DFT results

compound & symmetry & case & theory & remark & V/N [Å³/atom] & lab value \\
\hline
Cr3FeAl4 & P4/mmm & - & PBEsol & not the ground state & 13.0 & - \\
cubic Cu3 Ga1 & Fm-3m, No. 225 & - & r2SCAN & - & 12.2 & - \\
BaSnO3 & R-3 & at 10 GPa & BLYP+D3 & - & 15.6 & BaSnO3 (Pm-3m) at ambient pressure: volume = 13.87 Å³/atom (diffraction) \\
TiZn2Al5 & C2/m & +2% biaxial strain in the (010) plane & HSE06 & - & 16.6 & - \\